RbBiGeS4 (space group P21/c); r2SCANh; computed minimum vertical gap between the valence and conduction bands 2.99 eV
rock-salt CaTe (space group Fm-3m, No. 225); r2SCANh; computed minimum vertical gap between the valence and conduction bands 3.63 eV
B3 K1 O5 (space group P2_1/c, No. 14); MS2; computed minimum vertical gap between the valence and conduction bands 5.64 eV
O7 Re2 (space group P2_12_12_1, No. 19); B3LYP (remark: it relaxed far from the starting structure); computed minimum vertical gap between the valence and conduction bands 4.61 eV
alpha-Sb2O3; optB86b-vdW; computed minimum vertical gap between the valence and conduction bands 3.31 eV; vs experiment: Sb2O3 (Pccn): optical gap = 3.32 eV (taking the transition as direct, at an unstated temperature, by diffuse reflectance, on a powder)
galena (PbS) (space group Fm-3m), on the r2SCAN+rVV10 structure; PBE0; computed minimum vertical gap between the valence and conduction bands 1.31 eV; vs experiment: smallest direct gap = 0.41 eV (rocksalt, 300 K)
half-Heusler LiZnN; r2SCAN+D3; computed minimum vertical gap between the valence and conduction bands 1.15 eV; vs experiment: band gap = 1.98 eV (photoacoustic spectroscopy)
La3LuSe6 (space group Pnnm), on the r2SCAN+rVV10 structure; mTASK; computed minimum vertical gap between the valence and conduction bands 1.55 eV; vs experiment: band gap = 1.26 eV (powder, diffuse reflectance)
rock-salt SnTe, on the r2SCAN+rVV10 structure; mBJ; computed minimum vertical gap between the valence and conduction bands 0.20 eV; vs experiment: band gap = 0.18 eV
marcasite-type OsSb2; SCAN; computed minimum vertical gap between the valence and conduction bands 0.86 eV
Ag1 Bi1 P2 Se6 (space group R-3, No. 148), on the r2SCAN+rVV10 structure; an optimally tuned hybrid with spin-orbit coupling; computed minimum vertical gap between the valence and conduction bands 1.79 eV; vs experiment: smallest direct gap = 1.67 eV (at 20 K, by thermoreflectance, on a thin flake)
As1 Rb3 S11 Ta2 (space group Cc, No. 9); revPBE+D3; computed minimum vertical gap between the valence and conduction bands 1.90 eV; vs experiment: optical gap = 2.21 eV (powder, electronic absorption spectroscopy)
Ba2 Ga1 Te5 Y1 (space group Cmc2_1, No. 36), on the r2SCAN+rVV10 structure; G0W0@r2SCAN, plus r2SCAN's shift by spin-orbit coupling; computed minimum vertical gap between the valence and conduction bands 1.26 eV; vs experiment: band gap = 1.08 eV (powder, diffuse reflectance)
skutterudite CeRu4P12; PBE0; computed minimum vertical gap between the valence and conduction bands 0.89 eV; vs experiment: optical gap = 0.2 eV (filled skutterudite, optical)
cubic Mg2Ge, on the r2SCAN structure; CAM-B3LYP; computed minimum vertical gap between the valence and conduction bands 4.09 eV; vs experiment: smallest direct gap = 1.64 eV (antifluorite, E0 transition at k = 0, tentative assignment, electroreflectance)
Na2Ti6O13 (space group C2/m), on the r2SCAN structure; r2SCAN0; computed minimum vertical gap between the valence and conduction bands 5.71 eV; vs experiment: band gap = 3.5 eV (powder)
paraelectric SbSI (space group Pnma); DFT (r2SCAN); computed minimum vertical gap between the valence and conduction bands 2.03 eV; vs experiment: smallest direct gap = 1.88 eV (paraelectric, along c, 298 K, E parallel to c, absorption edge)
HoN (space group Fm-3m), on the r2SCAN structure; DD-r2SCANH (remark: 4f levels left out); computed minimum vertical gap between the valence and conduction bands 1.35 eV; vs experiment: HoN (Fm-3m): smallest direct gap = 1.48 eV (film, optical spectroscopy)
LBO (LiB3O5) (space group Pna21), on the r2SCAN structure; GLLB-SC; computed minimum vertical gap between the valence and conduction bands 10.74 eV; vs experiment: band gap = 7.75 eV (298 K, direct)
orthorhombic SnSe (space group Pnma, No. 62); BLYP (remark: it relaxed far from the starting structure); computed minimum vertical gap between the valence and conduction bands 1.29 eV; vs experiment: smallest direct gap = 1.3 eV
Ba3 O15 Sr2 Ti5 (space group C2/m, No. 12); r2SCANh; computed minimum vertical gap between the valence and conduction bands 3.16 eV; vs experiment: Ba0.6Sr0.4TiO3 (alloy, Pm-3m): smallest direct gap = 3.55 eV (film, optical transmission)
La4FeSb2S10 (space group Pbcm); hybrid DFT (HSE06); computed minimum vertical gap between the valence and conduction bands 2.12 eV
monoclinic TlGaSe2 (space group C2/c), on the r2SCAN+rVV10 structure; B3LYP (remark: it relaxed far from the starting structure); computed minimum vertical gap between the valence and conduction bands 2.33 eV
Co1 P2 (space group P2_1/c, No. 14), on the r2SCAN structure; HSE06 with spin-orbit coupling; computed minimum vertical gap between the valence and conduction bands 0.77 eV; vs experiment: band gap = 0.34 eV (powder, temperature dependence of resistivity)
Li2PbGeS4 (space group I-42m), on the r2SCAN structure; PBE0; computed minimum vertical gap between the valence and conduction bands 3.74 eV
Sr-åkermanite (Sr2MgSi2O7); PBE0; computed minimum vertical gap between the valence and conduction bands 7.35 eV
TeCl4 (space group C2/c); r2SCAN-L; computed minimum vertical gap between the valence and conduction bands 3.16 eV
orthorhombic SiP (space group Cmc2_1, No. 36); r2SCAN0; computed minimum vertical gap between the valence and conduction bands 3.05 eV; vs experiment: band gap = 1.71 eV
calcite-type GaBO3, on the r2SCAN structure; an optimally tuned hybrid with spin-orbit coupling; computed minimum vertical gap between the valence and conduction bands 7.52 eV
chalcopyrite AgInTe2, on the r2SCAN+rVV10 structure; PBE0; computed minimum vertical gap between the valence and conduction bands 1.57 eV; vs experiment: smallest direct gap = 1.12 eV (300 K, absorption)
green phase BaGd2CuO5; B3LYP; computed minimum vertical gap between the valence and conduction bands 3.67 eV
spinel CdCr2S4 (space group Fd-3m); revPBE+D3 (remark: D3 may have made this false); computed minimum vertical gap between the valence and conduction bands 0.83 eV